First-principles data

- wurtz-kesterite Li₂ZnSnS₄: DD-r²SCANH with spin-orbit coupling calculated band gap 4.08 eV; vs experimental value: band gap = 2.87 eV (powder, diffuse reflectance)
- Li₂BaSe₂ [No. 139]: HSE06 with spin-orbit coupling calculated band gap 2.51 eV